Computed values

Task: estimate the PET-MAD-S 1.6 (machine-learned potential) result for defect chalcopyrite CdIn$_2$Te$_4$ (at 2 GPa).
Answer: mean atomic volume 33.8 Å³/atom
As measured, CdIn2Te4 (I-4) at ambient pressure has a volume of 34.10 Å³/atom (diffraction).

Q: What does DFT (PBEsol) give for Na2Ca2PAs (P4mm)?
A: The mean atomic volume is 28.6 Å³/atom.

Task: estimate the OFR2 result for SrCuSi (P-6m2).
Answer: mean atomic volume 22.2 Å³/atom

Q: What does PET-MAD-S 1.6+D3(BJ) (machine-learned potential) give for SiF4 (I-43m)?
A: The mean atomic volume is 15.1 Å³/atom.
Experiment gives it a volume of 15.83 Å³/atom (diffraction).

Q: What does DFT (PBEsol) give for NaC (Immm)?
A: The mean atomic volume is 17.5 Å³/atom.
When it is measured, the volume is 18.05 Å³/atom (diffraction).

Task: estimate the DFT (PBEsol) result for NbAuLi (Cmme) (at 12 GPa).
Answer: mean atomic volume 14.2 Å³/atom

Task: estimate the Stillinger-Weber (force field) result for Hg$_2$Zn$_4$S$_5$Se (R3m).
Answer: mean atomic volume 22.0 Å³/atom

Task: estimate the PET-MAD-S 1.6 (machine-learned potential) result for Pd$_2$Cl$_3$F$_5$ (Cm).
Answer: mean atomic volume 16.2 Å³/atom

Task: estimate the DFT (PBEsol) result for BeZnSi$_2$Bi$_4$ (I-4).
Answer: mean atomic volume 28.4 Å³/atom

Task: estimate the DFT (PBEsol) result for SrCaSb (I4/mmm).
Answer: mean atomic volume 33.3 Å³/atom

Task: estimate the PET-OMat-S (machine-learned potential) result for BeSnPAs (Cc).
Answer: mean atomic volume 21.4 Å³/atom

Q: What does HSE06 hybrid DFT give for Cs$_2$RbSbF$_6$ (Fm-3m)?
A: The mean atomic volume is 23.4 Å³/atom.